First-principles data

We ran rVV10 on Pb2PtS6 in C2/m and found that its volume is 22.3 Å³ per atom.

When Mg3BN3 in P4/mmm is calculated with r²SCAN, the volume is 10.6 Å³ per atom. Experimentally, Mg3BN3 (P63/mmc) has a volume of 12.46 Å³/atom (diffraction).

When MgCd2Hg2Se5 in R3m is calculated with r²SCAN, the volume is 28.6 Å³ per atom.

We ran HSE on Cu2CaGeTe4 in I-42m (-2.4% biaxial strain in the (100) plane) and found that its volume is 30.1 Å³ per atom.